At the r2SCAN level, the (110) face of Cr3Ca2O8 (C2/m) (15.3 Å film) (remark: doubtful: it includes the strain energy of another functional's geometry) shows a surface energy of 0.86 J/m².
According to vdW-DF3-opt1, a Pt_Rh center in RhIr4Nb5 (P4/mmm) (1 in 4) has a substitution energy of -0.58 eV.
At the r2SCAN level, a neutral Al_Ag center in Al4Ag3 (R3) (28-atom cell) shows a mean outward shift of the defect site's first shell of neighbours of -0.015 Å and a largest shift of a host atom of 0.094 Å.
According to r²SCAN+rVV10, a neutral In_i center in CrInBaF6 (P3m1) (54-atom cell) has a net spin moment of the cell of 19 μB and a largest spin moment on one atom of 3.076 μB.
According to r2SCAN, ZrHf4Co (P4/mmm) has a density of states within about 0.4 eV of the Fermi level of 1.107 states/eV per atom.
At the SOGGA level, P substituting for Ge in Cu2ZnGeTe4 (I-42m) (1 in 4) (remark: doubtful) shows a substitution energy of 1.07 eV.
At the LDA level, the (100) face of In4Co2Sc5 (Pbam) (3.7 Å film) shows a density of states within about 0.2 eV of the Fermi level of 1.247 states/eV per atom and a largest spin moment on one atom of 0.000 μB.
At the rVV10 level, a neutral O vacancy in FeAs2O (Pmc21) (32-atom cell, from the pure elements) shows a formation energy of 2.56 eV.
At the HSE06 level, an Au_Ag center (14-fold site) in Ag3ZrSc4 (P4/mmm) (1 in 12) shows a substitution energy of -1.22 eV.
According to MACE-MPA-0+D3(BJ) (machine-learned potential), the (11-20) surface of SrNiH6 (R-3m) (4.7 Å film) has a surface energy of 0.79 J/m².
According to HSE06, a neutral Fr_Rb center in RbFrSb3 (Fmmm) (30-atom cell) has a mean outward shift of the defect site's first shell of neighbours of 0.065 Å and a largest shift of a host atom of 0.098 Å.
At the PBEsol level, the (10-10) face of Ga3Rh2RuSc3 (P-62m) (12.6 Å film) shows a surface energy of 1.80 J/m².
At the MS-PBEl level, Cu substituting for Ti in TiCr2 (Fd-3m) (1 in 8) shows a density of states within about 0.4 eV of the Fermi level of 0.860 states/eV per atom.
At the r2SCAN level, Ti2Nb2C3N (R-3m) shows a density of states within about 0.2 eV of the Fermi level of 0.327 states/eV per atom.
At the PBEsol+DMFT level, Au14MnGe (Amm2) shows a largest lasting moment of a d shell in the paramagnet of 3.859 μB and a largest instantaneous moment of a d shell of 3.950 μB.
At the RS-DDH level, Au substituting for Sn in CaSnO3 (R-3) (25% Au) shows a calculated widest gap near the Fermi level of 2.922 eV, a calculated gap between filled and empty levels of 2.922 eV, a net spin moment of the cell of 1 μB and a largest spin moment on one atom of 0.371 μB. In experiments on undoped CaSnO3 (R-3), the band gap is 4.4 eV (powder, optical absorption).
According to HSE06, the (11-20) face of PdTi2N (P63/mmc) (4.4 Å film) has a work function of 3.61 eV.
According to EV93, an Al_Ge center (next to 3 Ir) in RhIrMg4Ge2 (P-6m2) (1 in 8) has a density of states within about 0.4 eV of the Fermi level of 0.341 states/eV per atom.
At the PBEsol level, the (100) face of ZnHg4Se2Te3 (Imm2) (4.4 Å film) shows a surface energy of 0.17 J/m².
According to r²SCAN+SOC, a neutral In_Sn center in SnIn4Ag3 (P3m1) (32-atom cell, from the pure elements) (remark: doubtful: it includes the strain energy of another functional's geometry) has a formation energy of -0.31 eV.
According to vdW-DF-cx, a F_O center (next to 1 Ge and 1 Si) in GeSiN2O (Pc) (1 in 8) (remark: doubtful: it includes the strain energy of another functional's geometry) has a substitution energy of 0.94 eV.
According to rev-vdW-DF2, CoMg (Fd-3m) has a density of states within about 0.4 eV of the Fermi level of 1.068 states/eV per atom, a spin polarisation near the Fermi level of -43.51 % and a largest spin moment on one atom of 1.443 μB.
At the r2SCAN level, the (10-10) surface of Rb2MnHgCl6 (R-3) (8.4 Å film) (remark: not the ground state) shows an ionization energy of 5.57 eV.
According to HSE03, MgCs2I4 (I4/mmm) has a calculated smallest direct gap of 3.580 eV and a hole mass (harmonic mean over directions) of 0.929 m_e.
According to SOGGA, a Na_Ti center (site 3 of 3) in Al2Ti5C3 (R-3m) (1 in 20) has a density of states within about 0.4 eV of the Fermi level of 0.419 states/eV per atom.
According to BEEF-vdW, the (10-11) face of IrRu2O6 (P-3m1) (11.2 Å film) (remark: doubtful: it includes the strain energy of another functional's geometry) has a surface energy of 0.64 J/m².
According to r2SCAN, In2CuLiS4 (I-4) has a lattice constant a of 5.589 Å and a lattice constant c of 11.23 Å.
At the optB88-vdW level, the (100) face of Bi2Ag2Ba (P4/nmm) (4.9 Å film) (remark: doubtful) shows a density of states within about 0.2 eV of the Fermi level of 0.290 states/eV per atom.
At the PET-OMat-S (machine-learned potential) level, a Mn_Ti center in AuVTi2 (P42/mmc) (1 in 16) shows a substitution energy of 0.41 eV.
At the HISS level, the (100) face of NbSiC2 (Pmn21) (9.5 Å film) (remark: doubtful: it includes the strain energy of another functional's geometry) shows a surface energy of 1.97 J/m².
According to PET-OMat-S (machine-learned potential), MnNbAs (P-62m) (remark: not the ground state) has a volume of 14.9 Å³ per atom.
According to r2SCAN, ZnCd2SSe2 (P3m1) has a calculated widest gap near the Fermi level of 1.116 eV and a calculated gap between filled and empty levels of 1.116 eV.